Simulation summary

palladium silicide (Pd$_2$Si) (I4/mmm, #139), neutral Si self-interstitial (Si$_\text{i}$), +1.5% biaxial strain in the (001) plane, 24-atom supercell by PBEsol => density of electronic states g(E) within roughly 0.4 eV on either side of the Fermi level 0.467 states/eV per atom
HfTiSi4 (Amm2) by optB88-vdW (remark: doubtful: it includes the strain energy of another functional's geometry) => heat of formation -0.48 eV atom⁻¹
HfWN$_2$ (P$\bar{6}$m2, #187), (11$\bar{2}$0) face, t$_{film}$ = 7.4 Å by PBE => surface energy γ 2.33 J/m^2
TlAg (Pm$\bar{3}$m, #221) by r²SCAN+D3(BJ) => G$_{Hill}$ 1.93 GPa, Young's modulus (Voigt–Reuss–Hill average) 5.72 GPa, isotropic Poisson ratio (VRH) 0.483
MgZnSSe (R3m, #160), (11$\bar{2}$0) face, t$_{film}$ = 8.1 Å by WC => VBM depth below vacuum 6.11 eV
ferroelectric lithium niobate by vdW-DF2 => cell volume per atom 11.4 Å^3/atom; vs measured: volume = 10.61 Å³/atom (293 K, diffraction)
Ag$_2$CuSn (Pmn2$_1$, #31), (100) face, t$_{film}$ = 4.6 Å by vdW-DF (remark: doubtful: it includes the strain energy of another functional's geometry) => surface energy γ 0.55 J/m^2
Cu3Au-type NiPt$_3$ by r2SCAN (remark: doubtful: it includes the strain energy of another functional's geometry) => mixing energy relative to Ni and Pt in the Fm$\bar{3}$m structure -83.64 meV per atom